First-principles data

[PBEsol+D3] alpha-quartz SiO2 (P3121), neutral Si vacancy, 27-atom cell: calculated largest Eg near the Fermi energy = 3.870 eV, calculated E_LUMO − E_HOMO = 0.209 eV; vs experimental value: undoped SiO2 (quartz, P3121): band gap 9.0 eV (approximate)
[HSE06] LaY2LuO6 (#156), neutral lanthanum antisite on the yttrium site (LaY) (4-fold site), 30-atom supercell: calculated largest Eg near the Fermi energy = 5.396 eV, calculated E_LUMO − E_HOMO = 5.396 eV
[HSE06] ordered W0.5Mo0.5Se1.5Te0.5 (#156): calculated largest Eg near the Fermi energy = 1.177 eV, calculated E_LUMO − E_HOMO = 1.177 eV
[rSCAN] ordered Sc0.5Ga0.5N (#115): calculated largest Eg near the Fermi energy = 2.431 eV, calculated E_LUMO − E_HOMO = 2.431 eV
[PBE] LiFeTiO4 (#5), neutral oxygen interstitial (O_i), 28-atom supercell (remark: doubtful): calculated largest Eg near the Fermi energy = 0.774 eV, calculated E_LUMO − E_HOMO = 0.774 eV
[PBE] SrTiO3 (#160), indium-on-titanium substitution (InTi), 1 out of 7: calculated largest Eg near the Fermi energy = 2.498 eV, calculated E_LUMO − E_HOMO = 0.000 eV; vs experimental value: undoped SrTiO3 (Pm-3m): band gap 3.2 eV (powder, photoelectrochemical photocurrent spectrum)
[r2SCAN] ordered Ga0.25Al0.75N (#156): calculated largest Eg near the Fermi energy = 4.117 eV, calculated E_LUMO − E_HOMO = 4.117 eV; vs experimental value: Ga0.25Al0.75N (alloy, wurtzite, P63mc): band gap 5.25 eV (film, 300 K, deep-UV photoluminescence)
[HSE06@PBE] GaAl2F9 (#65), sulfur-on-fluorine substitution (SF) (site 4 of 4), 1 out of 18 (remark: doubtful): calculated largest Eg near the Fermi energy = 2.119 eV
[HSE06@PBE] ordered CdSe0.5Te0.5 (#160): calculated largest Eg near the Fermi energy = 0.909 eV, calculated E_LUMO − E_HOMO = 0.909 eV
[WC] ferroelectric orthorhombic HfO2, neutral oxygen vacancy (VO) (3-fold site), 24-atom supercell: calculated largest Eg near the Fermi energy = 2.571 eV, calculated E_LUMO − E_HOMO = 1.169 eV; vs experimental value: undoped HfO2 (phase not stated): band gap 5.65 eV (indirect)
[HSE06@PBE] HfZrO3Te, sheet: calculated largest Eg near the Fermi energy = 1.549 eV, calculated E_LUMO − E_HOMO = 1.549 eV
[r2SCAN+D4] ordered Cd0.4Zn0.6S0.8Se0.2 (#160), neutral selenium interstitial (Se_i), 40-atom supercell: calculated largest Eg near the Fermi energy = 1.364 eV, calculated E_LUMO − E_HOMO = 1.364 eV
[SCAN] NbFeSb (#216), germanium-on-antimony substitution (GeSb), 1 out of 8: calculated largest Eg near the Fermi energy = 0.713 eV, calculated E_LUMO − E_HOMO = 0.000 eV; vs experimental value: undoped NbFeSb (F-43m): band gap 0.51 eV (at an unstated temperature, from high-temperature transport measurements)
[HSE06] PbSiC2 (#156), gallium-on-silicon substitution (GaSi) (site 2 of 3), 1 out of 9: calculated largest Eg near the Fermi energy = 0.877 eV, calculated E_LUMO − E_HOMO = 0.000 eV
[r2SCAN] Pb3ZrTi2O9 (#25), chlorine-on-oxygen substitution (ClO) (site 3 of 6), 1 out of 18 (remark: doubtful): calculated largest Eg near the Fermi energy = 2.345 eV
[HSE06@PBE] SiCO4 (#20), neutral oxygen vacancy (VO) (site 2 of 2), 24-atom supercell: calculated largest Eg near the Fermi energy = 7.547 eV, calculated E_LUMO − E_HOMO = 7.547 eV
[PBEsol] Ba2AlTaO6 (#123): calculated largest Eg near the Fermi energy = 0.784 eV, calculated E_LUMO − E_HOMO = 0.784 eV
[HSE06] InAl3P4 (I-42m), neutral In-on-Al antisite (site 1 of 2), 32-atom cell: calculated largest Eg near the Fermi energy = 2.332 eV, calculated E_LUMO − E_HOMO = 2.332 eV
[LDA] double perovskite Cs2AgInF6 (Fm-3m): calculated largest Eg near the Fermi energy = 1.826 eV, calculated E_LUMO − E_HOMO = 1.826 eV
[PBE0@PBE] ordered CsCl0.75Br0.25 (#47), iodine-on-bromine substitution (IBr), 1 out of 4: calculated largest Eg near the Fermi energy = 6.335 eV, calculated E_LUMO − E_HOMO = 6.335 eV
[PBE] cubic CdF2: calculated largest Eg near the Fermi energy = 2.881 eV, calculated E_LUMO − E_HOMO = 2.881 eV; vs experimental value: band gap 8.0 eV (approximate)
[LDA] ordered W0.5Mo0.5S1.25Se0.75 (#156): calculated largest Eg near the Fermi energy = 0.603 eV, calculated E_LUMO − E_HOMO = 0.603 eV
[rev-vdW-DF2] GeBiSbTe4 (#160), neutral bismuth vacancy (VBi), 28-atom supercell: calculated largest Eg near the Fermi energy = 0.573 eV, calculated E_LUMO − E_HOMO = 0.000 eV; vs experimental value: undoped GeBiSbTe4 (trigonal, R-3m): band gap 0.2 eV
[PBEsol0] ordered Ge0.5Si2.5N4 (#82): calculated largest Eg near the Fermi energy = 5.808 eV, calculated E_LUMO − E_HOMO = 5.808 eV